Calculated properties

## NbZn2 (No. 227)
optB88-vdW results
volume: 15.0 Å³ per atom
experiment: NbZn2 (P63/mmc): volume = 15.02 Å³/atom (diffraction)

## TaVSe5 (No. 6), +2% equibiaxial strain in (001)
PBE+D3(BJ) results
lattice constant a: 6.522 Å
lattice constant b: 3.840 Å
lattice constant c: 8.521 Å
density: 5.224 g/cm³
mean distance to the nearest neighbour: 2.315 Å
shortest distance from V to its first shell of neighbours: 2.203 Å

## Ag3NbSe4 (No. 46)
PET-OMAD-S (machine-learned potential) results
highest zone-centre vibration of the computed cell: 301.3 cm⁻¹
energy relative to the P-43m order: 189.5 meV/atom

## CGeSi10 (No. 8)
GGA-PBEsol results
calculated band gap: 0.00 eV

## spinel MgIn2O4
GGA-PBEsol results
volume: 12.8 Å³ per atom

## Ca3AsSb (No. 25)
PET-OMAD-S (machine-learned potential) results
volume: 35.1 Å³ per atom

## Ni4GeSi3 (No. 146)
SevenNet-0 (machine-learned potential) results
elastic constant C44: 18.50 GPa

## Mg6ZnS7 (No. 166)
GGA-PBE results
hole mass (harmonic mean over directions): 0.959 m_e

## Ga4P3As (P-4m2), on the lattice of In4P3As
r²SCAN results
remark: doubtful: so small a gap may close between the k-points
calculated band gap: 0.06 eV
experiment: GaP0.75As0.25 (alloy, F-43m): band gap = 2.12 eV (300 K, indirect, single-crystal epitaxial film, optical measurement)

## MnFe3 (No. 166)
MEAM (force field) results
remark: without LO-TO splitting
highest zone-center phonon frequency: 277 cm⁻¹

## HfCo2 (No. 227)
MACE-MPA-0 (machine-learned potential) results
formation energy: -0.37 eV per atom
experiment: formation enthalpy = -118 kJ/mol (by direct synthesis calorimetry)

## TiCr3O6 (No. 146), shear strain of +4.5% between the [1-100] and [0001] directions
LDA results
net magnetic moment: 0.20 μB per atom

## K3B2Ta2NbO12 (No. 38)
GGA-PBEsol results
mean electron effective mass: 0.58 electron masses

## WPt (No. 51)
GGA-PBE results
lowest optical phonon at the zone centre (negative if imaginary): 85.59 cm⁻¹

## Sc4AlN5 (No. 166)
GGA-PBEsol results
formation energy: -1.91 eV per atom

## CdZn3SO3 (No. 6), +0.75% equibiaxial strain in (001)
GGA-PBEsol results
lattice constant a: 5.514 Å
lattice constant b: 3.490 Å
lattice constant c: 6.175 Å
density: 5.434 g/cm³
mean distance to the nearest neighbour: 2.029 Å
shortest distance from Cd to its first shell of neighbours: 2.173 Å